Calculated properties

crystal	space group	case	method	remark	result	measured
YGaI2Cl2	P-1	+1% biaxial strain in the (001) plane	rVV10	doubtful	average electron effective mass 1.41 m0	-
TaTiAlMo5	I4mm, No. 107	-	optPBE-vdW	-	cell volume per atom 16.1 Å³ per atom	-
cubic GeTe	Fm-3m, No. 225	under 2 GPa pressure	GGA-PBEsol	-	cell volume per atom 25.0 Å³ per atom	GeTe (Fm-3m) at ambient pressure: volume 27.27 Å³/atom (diffraction)
Lu6O3N2	C2/m, No. 12	+1.5% (100) biaxial strain, out-of-plane dimension fixed	GGA-PBEsol	-	DOS within ~0.4 eV of EF 0.329 states/eV per atom; energy difference ΔE with respect to the unstrained lattice 6.955 meV atom⁻¹; average in-plane stress (σxx + σyy)/2 (tensile > 0) 5.140 GPa	-
Fe6PtPd	Fm-3m, No. 225	uniaxial strain ε = +0.5% along [001]	WC	-	DOS within ~0.2 eV of EF 1.053 states/eV per atom; spin polarization near the Fermi level -67.02 %; maximum spin magnetic moment on a single atom 2.692 Bohr magnetons; energy difference ΔE with respect to the unstrained lattice 0.052 meV atom⁻¹; applied uniaxial stress (σ > 0 for tension) 0.267 GPa	-
Pb4SbAsBr2	I-4m2, No. 119	+3% isotropic strain within the (001) plane	PET-OMAD-S (machine-learned potential)	-	cell volume per atom 32.8 Å³ per atom	-
AlGaS2	Cm	-	SevenNet-l3i5+D3(BJ) (machine-learned potential)	-	lowest Γ-point phonon frequency excluding acoustic modes (imaginary reported as negative) 68.33 cm^-1	-
ordered Mg0.5Cd0.5Te0.25Se0.75	Cm, No. 8	-	HSE	-	cell volume per atom 29.2 Å³ per atom	-